First-principles data

[r²SCAN] LiAl2SbO6 (space group Pmn2_1, #31): bulk modulus B = 183 GPa
[r²SCAN] WRuB (space group Cmcm, #63), no spin: bulk modulus B = 310 GPa
[r²SCAN] B1 lanthanum monoantimonide, no spin: bulk modulus B = 55 GPa [experimental value: LaSb (Fm-3m): bulk modulus = 71.5 GPa (powder, high-pressure X-ray diffraction)]
[PBE] thulium monophosphide (space group Fm-3m, #225): bulk modulus B = 91 GPa
[r2SCAN+rVV10] Cs2RbAuGe4 (space group Pmmn, #59): bulk modulus B = 21 GPa
[r²SCAN] Heusler Ni2HfAl (space group Fm-3m): bulk modulus B = 174 GPa
[r²SCAN] LuBeC (space group P4_2/mmc, #131): bulk modulus B = 133 GPa
[r²SCAN] Sc2AlGe2 (space group P4/mbm, #127): bulk modulus B = 99 GPa